Computed values

alpha-tellurium(IV) oxide (P4_12_12) by r2SCAN+rVV10 → volume 14.6 Å³ per atom [observed: volume 14.70 Å³/atom (diffraction)]
Rb2Au3 (R-3m) by r2SCAN meta-GGA → energy of formation -0.26 eV per atom
monoclinic Al2TeS2 (Cc) by HSEsol → net moment 0.00 μB per atom
tetragonal sodium hexafluorostannate(IV) (Na2SnF6) (P4_2/mnm) by r2SCAN meta-GGA → volume 14.2 Å³ per atom
tetragonal Ni4AlAs2 (P4_2/mnm) by r2SCAN meta-GGA → net moment 0.00 μB per atom
rhombohedral Pb2MgTeO6 (R-3) by HSE06 hybrid DFT → energy of formation -1.42 eV per atom
cubic ordered K0.75Na0.25H (Pm-3m) by HSE06 hybrid DFT → computed least direct gap 3.25 eV
Sr2CrZn2As2O2 (I4/mmm) by r2SCAN meta-GGA → largest atomic moment 2.90 μB, magnetisation 0.00 T, lead of parallel spins over the best other order -119 meV per magnetic atom
cubic potassium hafnium fluoride (K2HfF6) (Fm-3m) by r2SCAN+rVV10 → shear modulus 8 GPa, Young's modulus 21 GPa
orthorhombic TlTiF4 (Imma) by r2SCAN meta-GGA → largest atomic moment 0.68 μB, magnetisation 0.00 T, lead of parallel spins over the best other order -18 meV per magnetic atom
trigonal Na2FeIO6 (P-31c) by r2SCAN meta-GGA → computed least direct gap 1.26 eV
trigonal Ag3Cr2F12 (P-31m) by r2SCAN+U → computed band gap 0.63 eV
tetragonal rubidium permanganate (RbMnO4) (I4_1/a) by r2SCAN meta-GGA → volume 17.2 Å³ per atom [observed: RbMnO4 (Pnma): volume 17.42 Å³/atom (diffraction)]
rhombohedral KHf3Te6 (R-3), no spin by r2SCAN+rVV10 → density 6.21 g/cm³, cohesive energy 4.64 eV/atom, states at Fermi level 0.347 per eV per atom
monoclinic FeBrF (P2_1/c) by r2SCAN+rVV10 → energy of formation -1.50 eV per atom
triclinic AuTcCl6 (P-1) by r2SCAN meta-GGA → density 4.37 g/cm³, energy above competing phases 52 meV/atom, cohesive energy 2.90 eV/atom
hexagonal ScNiRhH6 (P-6m2) by the learned potential PET-OMATPES, at its own relaxed structure and not DFT's → volume in a learned potential, at its own relaxed structure 7.61 Å³ per atom, formation energy in a learned potential, at its own relaxed structures -0.230 eV per atom, energy above rivals in a learned potential, at its own relaxed structures 122 meV per atom
tetragonal Cs2RbMnF6 (I4/mmm) by r2SCAN+U → computed band gap 1.71 eV
cubic barium dichloride by DFT (PBE) → computed least direct gap 5.62 eV
orthorhombic La2Co2O5 (Pnma) by a study of an altermagnet's splitting in HSE06 (with r2SCAN+U's k-mesh correction) (remark: from a coarse k-mesh) → mean altermagnetic splitting in HSE06 0.012 eV
Li8LaSi4 (I4/mmm) by DFT (PBE) → energy of formation -0.22 eV per atom
cubic Ni2Sn (Fd-3m) by r2SCAN meta-GGA → energy of formation 0.06 eV per atom
monoclinic NbBr3F6 (C2) by r2SCAN+rVV10 → volume 19.9 Å³ per atom
cubic ordered RbI0.25Br0.75 (Im-3m) by rev-vdW-DF2 → net moment 0.00 μB per atom
monoclinic Na2NiF4 (P2_1/c) by r2SCAN+U → volume 12.4 Å³ per atom
Mg2Ti2NbN5 (I41/a) by r2SCAN meta-GGA → density 5.15 g/cm³, energy above competing phases 39 meV/atom, cohesive energy 5.83 eV/atom, states at Fermi level 0.27 per eV per atom
LiBO2 (C2) by r2SCANh → computed band gap 7.08 eV [observed: LiBO2 (P21/c): optical gap 7.56 eV (vacuum-UV transmission cutoff)]
tetragonal Cs2CuF6 (I4/mmm) by HSE06 hybrid DFT → energy of formation -2.00 eV per atom
triclinic LiOH·2H2O (P1) by r2SCAN+rVV10 → energy above competing phases 30 meV/atom
rhombohedral Ba2SbBr (R-3m) by HSE06 hybrid DFT → computed least direct gap 1.57 eV, computed band gap with spin-orbit coupling 1.28 eV
cubic KSrTiOsO6 (F-43m) by r2SCAN+rVV10 → largest atomic moment 1.09 μB, magnetisation 0.00 T, size of the spin polarisation at Fermi level 0.0 %
cubic Ti6Al2CO (Fm-3m) by r2SCAN meta-GGA → density 4.33 g/cm³, cohesive energy 5.56 eV/atom, states at Fermi level 1.00 per eV per atom